Calculated properties

* body-centered tetragonal In: PBE atomic volume 27.5 Å³ per atom [observed: volume 26.14 Å³/atom (diffraction)]
* AsP2 (C2/m): PBE+D3(BJ) atomic volume 15.8 Å³ per atom
* Ni5Ga3 (Cmmm), +3% uniaxial strain along [100]: PBE average DOS within approximately ±0.2 eV of the Fermi level 0.458 states/eV per atom, E(ε) − E(0) 2.951 meV atom⁻¹, uniaxial stress (tension positive) 2.932 GPa
* Zn2Pb (Fd-3m): PET-OMat-S (machine-learned potential) formation enthalpy 0.09 eV/atom
* Li2TiWO6 (R3): PET-OMAD-S (machine-learned potential) bulk modulus K 117 GPa
* InGa3Al2N6 (Cm), uniaxial strain ε = +1% along [010]: HSE06@PBE calculated minimum direct band gap 3.026 eV
* Ta2NbP3 (P-6): PBE atomic volume 18.1 Å³ per atom
* La2Ag4LiMg (P4/mmm): r²SCAN average DOS within approximately ±0.2 eV of the Fermi level 0.725 states/eV per atom